1. PbSc (Pnma, no. 62): SCAN calculated VBM–CBM gap 0.00 eV
2. (100) Nb$_2$BaO$_6$ surface (Pbam, no. 55), 12.1 Å film: HSEsol calculated VBM–CBM gap 3.69 eV [experiment: bulk Nb2BaO6 (C2221): band gap 3.77 eV (powder, diffuse reflectance)]